Formula	Symmetry	Case	Functional	Remark	Average volume per atom [Å³/atom]	expt.
Ca2Sn3O8	C2/m	at 15 GPa	PET-OMAD-S (machine-learned potential)	-	12.4	-
Y3AsTe2	P-3m1	-	GGA-PBEsol	-	26.6	-
Cd1 S2 Sn1	C2/m	(001)-plane biaxial strain: +2.4%	N12	-	22.5	-
Fe1 Ga1 Pb1	F-43m	-	HSE06 hybrid DFT	not the ground state	21.0	-
Mo2 Ta5	R-3m	-	r2SCAN meta-GGA	-	17.2	-
CaB2SiO6	R-3	+1% biaxial strain in the (11-20) plane	r2SCAN meta-GGA	-	9.6	-
Cu1 La1 O1 S1	P4/nmm	-	MS0	-	16.8	volume = 17.00 Å³/atom (diffraction)
MgCd3Zn2Se6	P3m1	+2.4% biaxial strain in the (11-20) plane	GGA-PBEsol	-	26.5	-
CaLa2Ru	P4/mmm	-	HSE06 hybrid DFT	-	32.6	-
N2 Te1 Zr2	P63/mmc	(0001)-plane biaxial strain: -2%	MS-PBEl	-	16.3	-
Ag1 As1 Se4 Zn1	I-4	-	GGA-PBEsol	-	23.5	-
Au1 Ba1 Sb1 Sr1	F-43m	-	r2SCAN meta-GGA	-	33.1	-
BaCuAs	P-6m2	-	GGA-PBEsol	-	24.1	-
LaLuCu2O2Se2	P4mm	-0.8% uniaxial strain along [100]	PET-MAD-S 1.6 (machine-learned potential)	-	16.9	-
In3Ga	Pm-3m	-	PET-OMat-S (machine-learned potential)	-	25.2	-
CdGaAlSTeSe2	P1	-	TM	-	26.1	-
LaNb2Ru3	P4/mmm	+0.8% biaxial strain in the (100) plane	HSE06 hybrid DFT	-	18.0	-
Cs2K2Mg4SbAs3	I4mm	+1.5% biaxial strain in the (001) plane	PBEsol+D3(BJ)	-	28.7	-
wurtzite InN	-	-	PET-OMAD-S (machine-learned potential)	-	15.5	volume = 15.39 Å³/atom (diffraction)
Ge1 Ni2 Si1 Ti2	P4mm	-	MACE-MPA-0 (machine-learned potential)	-	13.8	-
Cd1 Cs1 Li1 Se2	I-4m2	-	LAK	-	29.8	-
Al1 Mo3 Nb2	P2/m	-	HSE06 hybrid DFT	-	16.0	-
Ge1 In1 Te3	P-31m	-	rVV10	-	34.1	-
Ge4 Mg1 S1 Se4	R3m	-	GGA-PBEsol	-	21.0	-